Calculated properties

At the PBEsol level, MgMnCu₄Zn₂ [P4/mmm, No. 123] ((100) biaxial strain, ε = +1.5%) shows a volume per atom of 13.1 Å³/atom.

At the PBEsol level, Ir₂AgPt₃Ni₂Al₈ [Amm2, No. 38] shows a volume per atom of 13.7 Å³/atom.

According to r2SCAN, barium fluoride [P6₃/mmc, No. 194] (at 16 GPa) has a volume per atom of 14.2 Å³/atom. As measured, BaF2 (Fm-3m) at ambient pressure has a volume of 19.86 Å³/atom (diffraction).

According to r2SCAN+SOC, BaZnSb2 [P4/nmm] has a volume per atom of 30.4 Å³/atom.

At the HSE06+D3 level, C₅BCl₂MnO₅ [Fdd2, No. 43] (at 3 GPa) shows a volume per atom of 14.6 Å³/atom. Measurements on C5BCl2MnO5 (Fdd2) at ambient pressure find a volume of 17.30 Å³/atom (173 K, diffraction).

According to PBEsol, Ga₆Al₂P₅Sb₃ [R3m, No. 160] ((112̄0) biaxial strain, ε = +1.6%) has a volume per atom of 23.8 Å³/atom.

According to SOGGA, Sr₂CaPBi [P4/mmm, No. 123] (at 1.5 GPa) has a volume per atom of 33.3 Å³/atom.

According to PBEsol, nickel germanide [I4/mmm, No. 139] has a volume per atom of 13.6 Å³/atom. As measured, NiGe (Pnma) has a volume of 13.40 Å³/atom (diffraction).

At the PBEsol level, Pu₂Pt₂Sn [P4/mbm, No. 127] shows a volume per atom of 21.5 Å³/atom.

According to SevenNet-0+D3(BJ) (machine-learned potential), beta-oxygen ((0001) biaxial strain, ε = -1%) (remark: doubtful: it relaxed to a cell whose proportions differ from the given one's by over 8%) has a volume per atom of 19.0 Å³/atom.

At the PET-OMat-S (machine-learned potential) level, FeCu₂Al₄ [R3̄m, No. 166] (R3̄m configuration, 50% heteroatomic pairs) shows a volume per atom of 13.9 Å³/atom.

At the PBEsol level, Ti₃GaC₂ MAX phase shows a volume per atom of 12.2 Å³/atom.